DFT results

1. Zn2Ba3As4 (C2/m, monoclinic): r²SCAN+rVV10 V/N 27.6 Å3/atom [experiment: volume = 28.08 Å³/atom (296 K, diffraction)]
2. AuBaP (I4_1md, tetragonal): GGA-PBE calculated band gap 0.00 eV
3. Cs2MnGeF6 (Amm2): r²SCAN+rVV10 V/N 17.4 Å3/atom
4. VTlI3 (P6_3/mmc, hexagonal): GGA-PBE calculated direct band gap 0.92 eV
5. A15 vanadium-gallium (Pm-3n, cubic): GGA-PBE B0 170 GPa
6. FeTlRb2F6 (Fm-3m, cubic), element: Fe: r²SCAN+U (U by linear response) DFT+U electronic band gap (r2SCAN functional, own Hubbard U, V omitted) 3.44 eV
7. FeLa2N3 (Immm, orthorhombic): r2SCAN meta-GGA largest atomic magnetic moment 2.33 Bohr magnetons, net magnetization 0.00 T, magnetic energy difference ΔE = E_other − EFM (lowest-energy other order) -150 meV per magnetic atom
8. thorium tetrachloride (I4_1/amd, tetragonal): GGA-PBE formation enthalpy -2.21 eV/atom [experiment: formation enthalpy = -284.5 kcal/mol (298 K, solution calorimetry)]
9. AlGaP2 (P-4m2, tetragonal): r²SCAN+rVV10 mass per unit volume 3.25 g/cm^3, energy above the convex hull of competing phases 4 meV/atom, cohesive energy 4.08 eV/atom
10. Zn6NbZr (Fm-3m, cubic): r2SCAN meta-GGA V/N 15.6 Å3/atom
11. HfNiLi2O4 (I-4m2, tetragonal): r2SCAN meta-GGA B0 143 GPa
12. Fe3VGeTe2 (P6_3/mmc, hexagonal): r²SCAN+rVV10 V/N 17.5 Å3/atom
13. Mn4RbAsSe3 (I4mm, tetragonal): r²SCAN+rVV10 magnetic moment 0.00 Bohr magnetons per atom
14. SnGa2BaS6 (P1, triclinic): HSE06 hybrid DFT calculated band gap 3.35 eV
15. manganese dioxide (Pmmn, orthorhombic): GGA-PBE V/N 12.1 Å3/atom [experiment: MnO2 (P42/mnm): volume = 9.30 Å³/atom (diffraction)]
16. Na4SiS4 (P42/nmc): GGA-PBE magnetic moment 0.00 Bohr magnetons per atom
17. KGd3S5 (C2/m): GGA-PBE formation enthalpy -1.98 eV/atom
18. PtCo2Ti2 (Cmcm, orthorhombic): r2SCAN meta-GGA mass per unit volume 10.00 g/cm^3, energy above the convex hull of competing phases 54 meV/atom, cohesive energy 5.41 eV/atom, DOS at EF 0.42 per eV per atom
19. CoNa3O4 (P-1, triclinic): r2SCAN meta-GGA mass per unit volume 3.04 g/cm^3, energy above the convex hull of competing phases 57 meV/atom, cohesive energy 3.77 eV/atom
20. TlSnF3 (Cm): HSE06 hybrid DFT calculated band gap 4.11 eV
21. FeCs4S2I2 (Immm, orthorhombic): r2SCAN meta-GGA V/N 43.1 Å3/atom
22. LiSbS2 (C2/c, monoclinic): G0W0 with spin-orbit coupling calculated band gap 0.91 eV
23. Sr3Mn2O7H2 (C2, monoclinic): r²SCAN+rVV10 calculated direct band gap 0.78 eV
24. ScLiS2 (R-3m, rhombohedral): HSE06 hybrid DFT V/N 17.8 Å3/atom
25. Mn2NaF6 (P-1, triclinic): GGA-PBE V/N 14.7 Å3/atom
26. GaZn3TlO6 (R3m, rhombohedral): HSE06 hybrid DFT calculated direct band gap 2.06 eV
27. palladium(II) chloride (R3m, rhombohedral): GGA-PBE V/N 35.1 Å3/atom [experiment: PdCl2 (Pnnm): volume = 23.33 Å³/atom (diffraction)]
28. Al2Co2Si (P-4c2, tetragonal): r2SCAN meta-GGA formation enthalpy -0.30 eV/atom
29. Hg2SnF6 (R-3): HSE06 hybrid DFT calculated band gap 4.18 eV
30. KNaCaPb (F-43m): r2SCAN meta-GGA formation enthalpy -0.34 eV/atom
31. zinc orthoborate (C2, monoclinic): r²SCAN+U V/N 10.4 Å3/atom [experiment: Zn3(BO3)2 (Cc): volume = 11.16 Å³/atom (diffraction)]
32. Fe3Cu3Ge2S10 (P1, triclinic): r2SCAN meta-GGA V/N 19.7 Å3/atom